First-principles data

BaScCuTe3 in Cmcm, Na substituting for Ba, 1 in 6 by DFT-HSE06 → calculated largest energy gap near the Fermi level 0.875 eV, calculated energy of the lowest unoccupied state relative to the highest occupied state 0.000 eV
tetragonal sodium chromate (Na2CrO4) in I-42m by AK13 → calculated largest energy gap near the Fermi level 3.450 eV, calculated energy of the lowest unoccupied state relative to the highest occupied state 3.450 eV
chalcopyrite-type zinc tin antimonide, niobium incorporated on the tin sublattice, 1 in every 8 substituted by HISS (remark: doubtful) → calculated largest energy gap near the Fermi level 0.794 eV, calculated energy of the lowest unoccupied state relative to the highest occupied state 0.794 eV; vs expt.: undoped ZnSnSb2 (chalcopyrite, I-42d): band gap = 0.4 eV (298 K)
monoclinic tungsten tetrachloride (WCl4) in C2/m, neutral chlorine self-interstitial, supercell of 40 atoms by B3LYP (remark: doubtful) → calculated largest energy gap near the Fermi level 1.139 eV, calculated energy of the lowest unoccupied state relative to the highest occupied state 1.139 eV
K2Na2SSe in P4mm, neutral H interstitial, 24-atom cell by HISS → calculated largest energy gap near the Fermi level 2.146 eV, calculated energy of the lowest unoccupied state relative to the highest occupied state 2.146 eV, net spin magnetic moment per cell 1 Bohr magnetons, highest spin moment of any atom 0.380 Bohr magnetons
Al2CO in P-4m2 by DD-RSH-CAM → calculated largest energy gap near the Fermi level 2.510 eV, calculated energy of the lowest unoccupied state relative to the highest occupied state 2.510 eV
monoclinic cesium rubidium copper arsenide (CsRb3Cu2As2) in Pm, tin incorporated on the arsenic sublattice (9-fold site), dopant: Sn, 12.5% by DD-r2SCANH → calculated largest energy gap near the Fermi level 1.173 eV, calculated energy of the lowest unoccupied state relative to the highest occupied state 1.173 eV, net spin magnetic moment per cell 1 Bohr magnetons, highest spin moment of any atom 0.168 Bohr magnetons
pyrite-type GeN2 in Pa-3 by evGW0@r2SCAN → calculated largest energy gap near the Fermi level 3.978 eV, calculated energy of the lowest unoccupied state relative to the highest occupied state 3.978 eV
monoclinic LaHS2 in P21/m, neutral xenon interstitial, supercell of 32 atoms by BEEF-vdW → calculated largest energy gap near the Fermi level 2.574 eV, calculated energy of the lowest unoccupied state relative to the highest occupied state 2.574 eV
In6AlSb7 in I-4m2 by B3LYP → calculated largest energy gap near the Fermi level 0.590 eV, calculated energy of the lowest unoccupied state relative to the highest occupied state 0.590 eV
orthorhombic indium gallium aluminum phosphide (InGa3Al2P6) in C222, lead incorporated on the aluminum sublattice, 1 in every 4 substituted by r2SCAN+rVV10 → calculated largest energy gap near the Fermi level 0.731 eV, calculated energy of the lowest unoccupied state relative to the highest occupied state 0.000 eV
LiBaInCl6 in P312 by DFT-HSE06 → calculated largest energy gap near the Fermi level 5.174 eV, calculated energy of the lowest unoccupied state relative to the highest occupied state 5.174 eV
beta-B3Si, beryllium incorporated on the boron sublattice (site 1 of 4), 1 in every 48 substituted by r2SCANh (remark: doubtful: the cell isn't fully relaxed) → calculated largest energy gap near the Fermi level 0.940 eV, net spin magnetic moment per cell 1 Bohr magnetons, highest spin moment of any atom 0.098 Bohr magnetons; vs expt.: undoped B3Si (Imma): band gap = 2.0 eV (diffuse reflectance)
LiSrP in P-6m2, Lu substituting for Sr, 1 in 8 by PBEsol+D3(BJ) (remark: doubtful: the moment doesn't fit the electron count, so bands are partly filled on this k-mesh) → calculated largest energy gap near the Fermi level 0.349 eV, calculated energy of the lowest unoccupied state relative to the highest occupied state 0.000 eV
tetragonal indium gallium aluminum antimonide (In3Ga2AlSb6) in P-4m2, thallium incorporated on the indium sublattice (site 2 of 2), 1 in every 6 substituted by r2SCAN0 → calculated largest energy gap near the Fermi level 1.355 eV, calculated energy of the lowest unoccupied state relative to the highest occupied state 1.355 eV
monoclinic CdGa2Se2Te2 in C2 by revM11 → calculated largest energy gap near the Fermi level 6.269 eV, calculated energy of the lowest unoccupied state relative to the highest occupied state 6.269 eV
Mg4Zn4S7Se in P3m1 by HISS → calculated largest energy gap near the Fermi level 3.635 eV, calculated energy of the lowest unoccupied state relative to the highest occupied state 3.635 eV
monoclinic RaCuB2O5 in C2 by DFT-r2SCAN → calculated largest energy gap near the Fermi level 1.734 eV, calculated energy of the lowest unoccupied state relative to the highest occupied state 1.566 eV
trigonal cadmium mercury zinc selenide (CdHgZnSe3) in P3m1, gallium incorporated on the zinc sublattice (site 1 of 2), 1 in every 6 substituted by DFT-HSE06 → calculated largest energy gap near the Fermi level 0.333 eV, calculated energy of the lowest unoccupied state relative to the highest occupied state 0.000 eV
tetragonal magnesium indium selenide (MgIn2Se4) in I-4, iodine incorporated on the selenium sublattice, 1 in every 20 substituted by DFT-HSE06 → calculated largest energy gap near the Fermi level 2.107 eV, calculated energy of the lowest unoccupied state relative to the highest occupied state 0.000 eV
cubic Ag4TeO4S in P213, manganese incorporated on the silver sublattice (6-fold site), 1 in every 16 substituted by DFT-r2SCAN (remark: doubtful: the moment doesn't fit the electron count, so bands are partly filled on this k-mesh) → calculated largest energy gap near the Fermi level 0.894 eV, calculated energy of the lowest unoccupied state relative to the highest occupied state 0.000 eV
monoclinic beryllium diphosphide (BeP2) in C2/c, scandium incorporated on the beryllium sublattice (site 2 of 2), 1 in every 8 substituted by DFT-HSE06 → calculated largest energy gap near the Fermi level 1.002 eV, calculated energy of the lowest unoccupied state relative to the highest occupied state 0.000 eV
trigonal cesium yttrium cadmium bromide (CsYCdBr6) in P312, neutral bromine self-interstitial, supercell of 27 atoms by DFT-r2SCAN → calculated largest energy gap near the Fermi level 2.577 eV, calculated energy of the lowest unoccupied state relative to the highest occupied state 1.035 eV
wolframite-type magnesium molybdate by MS1 → calculated largest energy gap near the Fermi level 2.851 eV, calculated energy of the lowest unoccupied state relative to the highest occupied state 2.851 eV; vs expt.: MgMoO4 (C2/m): band gap = 4.97 eV (single crystal, optical absorption edge)